Compound, Space group, System, Functional, Remark, Result, experiment
SiH8, I-4m2, -, HSE06+D3, doubtful, hole mass (harmonic mean over directions) 3.795 m_e, -
vanadium monosulfide, Pnma, "ε_[100] = -0.8%, uniaxial", r2SCAN meta-GGA, -, calculated band gap 0.0 eV, -
Co2IrW2Si4, P3m1, -, PET-OMat-S (machine-learned potential), without LO-TO splitting, highest zone-center phonon frequency 365 cm⁻¹, -
NiCo, P4/nmm, -, RPA@PBEsol, doubtful: it includes the strain energy of another functional's geometry, formation energy 0.0 eV per atom, -
Hg2Cu4SiGeS4Se4, P1, -2.4% equibiaxial strain in (010), PET-MAD-S 1.6 (machine-learned potential), -, volume 21 Å³ per atom, -
Ni5Co3Mn2, P4/mmm, keeping the Mn2Pt3Ni5 lattice, DFT (PBEsol), -, mean distance to the nearest neighbour 2.526 Å; mean distance from the Co site to its 12 nearest neighbours 2.571 Å, -
ordered Cs0.5K1.5S, Ibam, -, PBE0, -, calculated band gap 3.8 eV, -
CrTi3CN, Amm2, parallel magnetic moments, DFT (PBEsol), -, volume 12 Å³ per atom, -
CrCuTe2, Cm, -, N12, not the ground state; doubtful: it includes the strain energy of another functional's geometry, formation energy 0.0 eV per atom, -
chalcopyrite CdGeAs2, I-42d, at 1 GPa, GW (G0W0@HSE06), -, calculated smallest direct gap 0.730 eV, CdGeAs2 (I-42d) at ambient pressure: band gap = 0.57 eV
PtVHf2, P4/mmm, -, PET-OMAD-S (machine-learned potential), -, volume 17 Å³ per atom, -
In6N3PAs2, P3m1, -, SG4, -, calculated band gap 0.0 eV, -
Cs3FrH4O4, P1, "P1-ordered, unlike-pair fraction 40%", PET-MAD-S 1.6 (machine-learned potential), -, volume 19 Å³ per atom, -
AlInCaSe4, I-4, "(100) in-plane biaxial strain of +2%, no out-of-plane cell relaxation", GLLB-SC, doubtful, hole mass (harmonic mean over directions) 1.675 m_e, -
Zn3SSe2, P3m1, -, DFT (PBEsol), -, formation energy -0.7 eV per atom, -
Pt3Pd3Ge8, Pm, "Pm-ordered, unlike-pair fraction 50%", PET-OMat-S (machine-learned potential), -, formation energy -0.3 eV per atom, -
CaSr2PdO5, Immm, on the lattice of BaSr2PdO5, PBEsol+DMFT, -, largest lasting moment of a d shell in the paramagnet 0.000 μB; largest instantaneous moment of a d shell 1.103 μB, -
Ta2PdSi2, P4/mbm, on the lattice of Hf2PdSi2, rev-vdW-DF2, -, density of states within about 0.2 eV of the Fermi level 0.638 states/eV per atom, -
Ni3NbTe4, P-43m, -, PET-OMat-S (machine-learned potential), -, volume 24 Å³ per atom, -
C2As2F12N2Te4, P21/c, at 4 GPa, r²SCAN+D4, doubtful, hole mass (harmonic mean over directions) 1.980 m_e, -
ScGaY4N6, C2/m, -, PBE0, -, calculated band gap 2.3 eV, -
Ir4CuAuZn6, C2/m, C2/m order, r2SCAN meta-GGA, -, lattice constant a 8.364 Å; lattice constant b 6.219 Å; lattice constant c 6.653 Å; density 14.37 g/cm³; mean distance to the nearest neighbour 2.575 Å, -
Mg3Hg3S4Se2, P3m1, -, r²SCAN0, -, calculated band gap 2.1 eV, -
Ni4PtFe, Cmmm, "(100) in-plane biaxial strain of +4.5%, no out-of-plane cell relaxation", PBEsol+DMFT, -, calculated band gap 0.0 eV, -
Mg4Ge3Se5Te2, R3m, -, r2SCAN meta-GGA, -, formation energy -0.8 eV per atom, -
Al3InN3Sb, P3m1, -, rMS-RPBEl, doubtful: it includes the strain energy of another functional's geometry, formation energy -0.8 eV per atom, -
ZrTe2, I-42d, -, HSE06 hybrid DFT, -, calculated smallest direct gap 1.669 eV, -
TiTl2BeTe4, Fmm2, -, DFT (PBEsol), -, volume 28 Å³ per atom, -
aluminum antimonide, F-43m, -, B3LYP, -, calculated band gap 2.4 eV, band gap = 1.68 eV (27 K)
FeV11, Immm, -, DFT (PBEsol), -, volume 13 Å³ per atom, -
ScBN2, P21/m, -, r²SCAN+rVV10, doubtful: it includes the strain energy of another functional's geometry, formation energy -0.6 eV per atom, -
Zn3Hg4MgS8, P3m1, -, PET-MAD-S 1.6 (machine-learned potential), -, volume 23 Å³ per atom, -